Calculated properties

ScAlN2 (space group R3m, No. 160) by LDA (remark: doubtful) -> hole mass (harmonic mean over directions) 2.581 m_e
Ti2Pd2Cu2InAl (space group P-4m2) by PBEsol -> volume 14.7 Å³ per atom
WTiC2 (space group R-3m, No. 166) by LDA -> volume 9.9 Å³ per atom
GaNbO4 (space group I-4, No. 82) by PBEsol -> calculated band gap 5.12 eV
TaZr2S6 (space group P-3m1), on the lattice of TaZr2Se6 by rVV10 -> lowest optical phonon at the zone centre (negative if imaginary) 11.74 cm⁻¹
In7P3As4 (space group R3m, No. 160) by HSE06 -> calculated band gap 0.65 eV
ScBiS2 (space group C2/c, No. 15), uniaxially strained by -1.6% along [010] by r2SCAN -> lowest optical phonon at the zone centre (negative if imaginary) 12.44 cm⁻¹
Li2LaBiSe3S (space group Pm) by HSE06 (remark: doubtful: it includes the strain energy of another functional's geometry) -> energy of mixing from Li2LaBiSe4 and Li2LaBiS4 in the P2/m structure -7.163 meV/atom
Na2PbSnCl6 (space group R3, No. 146), uniaxial ε_[0001] = -3%, ε_⊥ = 0 by PBE0 -> calculated smallest direct gap 5.131 eV
MgLu2Al7 (space group P-4m2, No. 115) by PET-OMat-S (machine-learned potential) -> shear modulus (Hill average) 18.07 GPa, Young's modulus (Hill average) 49.54 GPa, elastic constant C11 76.68 GPa, elastic constant C12 65.83 GPa, elastic constant C13 45.26 GPa, elastic constant C33 111.9 GPa
Sc2MnAuC (space group P4/mmm, No. 123), P = 4 GPa by PBEsol+DMFT (remark: not the ground state) -> largest lasting moment of a d shell in the paramagnet 2.527 μB, largest instantaneous moment of a d shell 2.956 μB
Cd3Cu3S2Se4 (space group P-3m1, No. 164) by PBEsol -> density 6.886 g/cm³, mean distance to the nearest neighbour 2.579 Å, lattice constant a 3.728 Å, lattice constant c 18.19 Å, mean distance from the Cu site to its 6 nearest neighbours 2.549 Å
SrCa3S4 (space group P4/mmm) by PBEsol -> bulk modulus 59 GPa
pyrite-type SnO2 (space group Pa-3) by LDA -> volume 10.9 Å³ per atom [experiment: SnO2 (P42/mnm): volume = 11.92 Å³/atom (diffraction)]
TiHfCN (space group P4mm) by SOGGA -> energy of formation -1.45 eV per atom
Ti3TaNb2W3Al3 (space group Imm2), +2% biaxial strain in the (001) plane, other dimensions held by PET-OMat-S+D3(BJ) (machine-learned potential) -> lowest optical phonon at the zone centre (negative if imaginary) 65.13 cm⁻¹
SrRuCoAs2 (space group I-4m2, No. 119) by MACE-MPA-0 (machine-learned potential) -> volume 19.4 Å³ per atom
PtAl3 (space group P-3m1, No. 164) by HSE06 -> calculated band gap 0.00 eV
FeCo4Pd (space group P2/m, No. 10) by PBEsol -> net moment 1.62 μB per atom
3R-TaS2 (space group R3m), -3% uniaxial strain along [0001] by optPBE-vdW -> volume 19.8 Å³ per atom [experiment: unstrained TaS2 (Fmm2): volume = 35.06 Å³/atom (diffraction)]
AgAl3As2Te2 (space group P-4m2, No. 115), +1.6% (100) biaxial strain by r2SCAN -> energy relative to the unstrained cell 4.992 meV/atom, mean in-plane stress, positive in tension 1.850 GPa
RuRh2Ga3 (space group P4/mmm, No. 123) by r2SCAN -> density of states within about 0.4 eV of the Fermi level 0.294 states/eV per atom
Mg2Zn2Se3Te (space group R3m) by M06-SX -> calculated smallest direct gap 1.909 eV
Hf2Si (space group I4/mcm) by PET-OMat-S (machine-learned potential) -> lowest optical phonon at the zone centre (negative if imaginary) 97.51 cm⁻¹